Calculated properties

compound & symmetry & case & theory & remark & result & measured \\
\hline
LaAgTi2O6 & P4/mmm & - & DFT (PBE) & - & average volume per atom 12.0 Å3/atom & - \\
Mo1 Nb1 Ni1 W1 & F$\bar{4}$3m, No. 216 & - & MACE-MPA-0 (machine-learned potential) & - & formation energy 0.09 eV/atom & - \\
B2 Ge1 O6 Pb1 & R$\bar{3}$, No. 148 & (0001) in-plane biaxial strain of -1.5% & DFT (PBEsol) & - & average volume per atom 10.9 Å3/atom & - \\
Sn1 Te4 V1 & P3m1, No. 156 & - & r²SCAN+rVV10 & - & D(E) averaged from about 0.2 eV below to about 0.2 eV above E$_F$ 0.634 states/eV per atom; spin polarisation of the electronic states near the Fermi level 54.39 %; largest atomic spin magnetic moment 1.938 μB & - \\
Au1 Cu1 O4 Rb2 & Amm2, No. 38 & - & LDA+U & without LO-TO splitting & highest-frequency Γ mode without LO–TO splitting 649 1/cm & - \\
O6 Pb2 Sn1 Ti1 & R3m, No. 160 & +1.6% [0001] uniaxial strain, lateral dimensions fixed & DFT (PBE) & - & mean nearest-neighbour (NN) spacing 2.080 angstrom; shortest Sn nearest-neighbour distance 2.037 angstrom; longest Sn–neighbour distance in the first coordination sphere 2.162 angstrom & - \\
LiNb2O5 & Pnma & on the lattice of LiV2O5 & r2SCAN meta-GGA & - & mean nearest-neighbour (NN) spacing 1.869 angstrom; mean first-shell distance ⟨R⟩ for the Nb site 1.862 angstrom & - \\
GdCuW2O8 & P-1 & - & PBE+U & - & average volume per atom 13.2 Å3/atom & volume 12.63 Å³/atom (diffraction) \\
Zr4Ge3Sn & P3m1 & +1.2% biaxial strain in the (0001) plane & DFT (PBEsol) & - & D(E) averaged from about 0.2 eV below to about 0.2 eV above E$_F$ 0.675 states/eV per atom; energy difference ΔE with respect to the unstrained lattice 2.040 meV atom⁻¹; mean biaxial stress (tension positive) 1.429 GPa & - \\
C2 Hf3 Mo3 N4 & P3m1, No. 156 & (11$\bar{2}$0) plane strained biaxially by +1.5%, remaining dimensions unchanged & revPBE & - & D(E) averaged from about 0.4 eV below to about 0.4 eV above E$_F$ 0.412 states/eV per atom & - \\
O4 Si1 Sn1 & Cmmm, No. 65 & (001) plane strained biaxially by -3%, remaining dimensions unchanged & DFT-LDA & - & energy difference ΔE with respect to the unstrained lattice 34.26 meV atom⁻¹; mean biaxial stress (tension positive) -20.38 GPa & - \\
C1 Ca2 Hg2 Se1 & P$\bar{6}$, No. 174 & - & DFT (PBE) & - & cell parameter a 7.627 angstrom; c 8.043 angstrom; density ρ 7.036 g cm⁻³; mean nearest-neighbour (NN) spacing 2.821 angstrom & - \\